Compound	Space group	Case	Theory	Remark	Calculated energy band gap [eV]	experiment
Ga3AlB2N6	Cm	under an applied pressure of 8 GPa	PBEsol	-	2.98	-
Cd6Hg2MgZnTe10	Pm	-2% biaxial strain in the (001) plane	PBE	-	0.29	-
NaLiNb2O6	R3	(11-20) in-plane biaxial strain of +1%	vdW-DF-C09	-	3.01	-
TiSn2SiO8	P3m1	under an applied pressure of 4 GPa	PBE+U	-	3.38	-
w-BAs	-	-	GW (G0W0 from PBE)	-	1.72	BAs (cubic (zinc blende), F-43m): band gap = 1.82 eV (single crystal, 300 K, UV-visible absorption)
Al4Te2SeS	P3m1	-	GW (G0W0 from PBEsol)	-	1.58	-
MnFe7	P2/m	(001) in-plane biaxial strain of +1%	LDA	-	0.00	-
ScInO3	R-3	(0001) in-plane biaxial strain of -0.5%	HSE06	-	4.59	-
Mg3As2	Pn-3m	+2.4% biaxial strain in the (001) plane	SCAN	-	0.90	unstrained Mg3As2 (cubic, Ia-3): band gap = 2.6 eV
CaF2	P4/mmm	-	HSEsol	-	7.38	CaF2 (Fm-3m): band gap = 11.8 eV
Co3InSnS2	R-3m	-	GW (G0W0 from PBE)	-	0.52	-
BaSrCaMgSi2O8	P3m1	+1.5% uniaxial strain along [0001]	PBE0@PBE	-	7.12	-
GeSi5	P3m1	uniaxially strained by +1% along [0001]	GFN1-xTB (tight binding)	-	0.39	-
PdNiGeSi	Pmn21	+1% biaxial strain in the (100) plane, other dimensions held	r2SCAN	-	0.00	-
AlBN2	Pmm2	-	LDA	-	2.44	-
zinc-blende ZnS	-	+2% (001) biaxial strain, out-of-plane dimension fixed	GW (G0W0 from LDA)	-	3.14	unstrained ZnS (β, F-43m): band gap = 3.66 eV
Hf3WO8	C222	-	LDA	doubtful: a missing or small moment may come from starting with too little spin, or none	0.00	-
AlB3N4	Pm	[100]–[010] shear strain: +5.4%	PBE0@PBE	-	4.90	-
Sc2GeSnO7	Cm	-	HSE03	-	5.06	-
1T-SnSe2	P-3m1	(0001) in-plane biaxial strain of -1.5%	HSE06@PBE	-	1.01	SnSe2 (P-3m1): band gap = 1.0 eV (n-type)
rutile GeO2	P42/mnm	+1.5% biaxial strain in the (001) plane	HSE06@PBE	-	2.85	unstrained GeO2 (rutile, P42/mnm): band gap = 4.68 eV (10 K, optical absorption)
SnSi2Ge3	Cm	chemically ordered, Imm2	HSE06@PBE	-	0.78	-
GeSi2	P3m1	uniaxially strained by -1% along [0001]	GW (G0W0 from PBE)	-	0.82	-
InS	-	2D slab	PBE0@PBE	-	3.47	-